When Mo2SSe2Te [P3m1] (+1.5% biaxial strain in the (0001) plane, other dimensions held) is calculated with DFT (LDA), the mh* (harmonic average over directions) is 0.904 m₀.

We ran DFT-PBEsol on LaPdGa3 [I-4m2] and found that its electronic density of states near the Fermi level (within about 0.2 eV) is 0.406 states/eV per atom.

When Tl4Ga4SSe7 [Pm] is calculated with HSEsol, the calculated Eg (direct) is 0.497 eV.

When HfZr3C4 [Pm-3m] (-1.2% biaxial strain in the (110) plane) is calculated with RPBE, the electronic density of states near the Fermi level (within about 0.2 eV) is 0.140 states/eV per atom.

We ran PBE0 on AlSb [F-43m] and found that its calculated electronic band gap is 2.46 eV. When it is measured, the band gap is 1.65 eV (300 K).

When In2GaNAs2 [P3m1] (at a pressure of 4.5 GPa) is calculated with PET-OMat-S (machine-learned potential), the mean atomic volume is 21.8 Å3/atom.

When Ni2OTe [P3m1] is calculated with DFT-PBEsol, the calculated electronic band gap is 0.00 eV.

We ran DFT-PBE on α-Ti [P63/mmc] (+1.5% uniaxial strain along [0001]) and found that its lowest zone-centre optic mode frequency (negative when imaginary) is 128.8 cm-1.

When LaNdH6 [R-3m] (uniaxially strained by -3% along [11-20]) is calculated with DFT-PBE, the calculated electronic band gap is 0.00 eV.

When Sr2CeWS6 [P4/mmm] is calculated with SevenNet-0 (machine-learned potential), the lowest zone-centre optic mode frequency (negative when imaginary) is -127.4 cm-1.

When WMoSe2Te2 [P-6m2] is calculated with rev-vdW-DF2 (remark: without LO-TO splitting), the top zone-centre optical mode is 289 cm-1.

We ran DFT-PBEsol on Au3CdSn [P3m1] and found that its formation enthalpy is -0.15 eV/atom.

We ran DFT-r2SCAN on MgCd4ZnTe6 [Cm] and found that its calculated electronic band gap is 1.44 eV.

When Ga8PAs6Sb [Pmm2] (under biaxial strain of +2% in the (001) plane, other dimensions fixed) is calculated with PET-OMAD-S (machine-learned potential), the total energy per atom referenced to zero strain is 7.803 meV atom⁻¹ and the mean in-plane stress σ∥ (positive = tensile) is 2.592 GPa.

We ran PBE+U on La2Mn2O3Se2 [I4/mmm] and found that its largest on-site spin moment is 4.521 μ_B. Experimentally, La2Mn2O3Se2 (I4/mmm) has an ordered moment of 4.5 μB (tetragonal layered, for Mn, neutron powder diffraction).

We ran DFT-PBE on tetragonal ZrOS [P4/nmm] ((001) biaxial strain, ε = -0.75%) and found that its calculated Eg (direct) is 0.734 eV.

We ran DFT-PBE on NaLiMn2S4 [Pm] and found that its electronic density of states near the Fermi level (within about 0.2 eV) is 0.548 states/eV per atom and its spin polarisation in the vicinity of the Fermi level is 100 %.

We ran revPBE on Li3In [Fm-3m] and found that its mean atomic volume is 19.2 Å3/atom.

We ran HSEsol on MnMoN2 [P-6m2] (at a pressure of 9 GPa) and found that its calculated electronic band gap is 0.00 eV.

When KLiTe [P4/nmm] ((001) biaxial strain, ε = -2%) is calculated with DFT-PBE, the mean atomic volume is 29.7 Å3/atom. When unstrained KLiTe (P4/nmm) is measured, the volume is 30.12 Å³/atom (diffraction).

When LuZn3PAs2 [P-6m2] is calculated with rev-vdW-DF2, the mh* (harmonic average over directions) is 0.110 m₀.

When BaSrO2 [P4/mmm] is calculated with AM05, the mean atomic volume is 19.2 Å3/atom.

We ran PET-OMat-S (machine-learned potential) on V2WTi [Fm-3m] and found that its mean atomic volume is 14.9 Å3/atom.

We ran DFT-PBEsol on NbMnSi [P-62m] ((0001) biaxial strain, ε = +3%) and found that its lattice strain Δd/d0 of the (0001) planes is -3.984 %.

When Zn2SSe [Cm] is calculated with DFT-PBEsol, the d_min(Zn–any atom) is 2.311 Å.

When Cd2Si2As3Br3 [Cm] is calculated with rev-vdW-DF2, the electronic density of states near the Fermi level (within about 0.2 eV) is 0.171 states/eV per atom.

We ran DFT-r2SCAN on Al2PN [P-4m2] (remark: without LO-TO splitting) and found that its top zone-centre optical mode is 530 cm-1.

When YAlN2 [P3m1] is calculated with HSE06@PBE, the calculated Eg (direct) is 3.697 eV.

When epsilon-MoO3 is calculated with GW (G₀W₀@PBE), the calculated electronic band gap is 3.14 eV. Measurements on MoO3 (Pnma) find a band gap of 2.9 eV.

When PbMgSSe [P4/mmm] is calculated with PET-OMat-S (machine-learned potential), the incompressibility is 54 GPa.

When SnPb2Si3Ge6 [P31m] (under biaxial strain of -2.4% in the (0001) plane, other dimensions fixed) is calculated with DFT-r2SCAN, the lowest zone-centre optic mode frequency (negative when imaginary) is 40.36 cm-1.

When monoclinic BaBiO3 [C2/m] (uniaxially strained by +0.5% along [010]) is calculated with DFT-r2SCAN, the cell parameter a is 10.63 Å, the unit cell dimension b is 6.181 Å, the c-axis lattice parameter is 6.196 Å, the mass density is 7.885 g/cm^3, the average distance from each atom to its closest neighbor is 2.259 Å and the shortest Bi–neighbor distance in the first coordination shell is 2.128 Å. In the lab, BaBiO3 (monoclinic distorted perovskite, C2/m) shows a = 6.182, b = 6.136, c = 8.663 Å (ceramic, 300 K, X-ray powder diffraction, on the paper's own axes). In the lab, unstrained BaBiO3 (orthorhombic) shows a density of 7.88 g/cm³.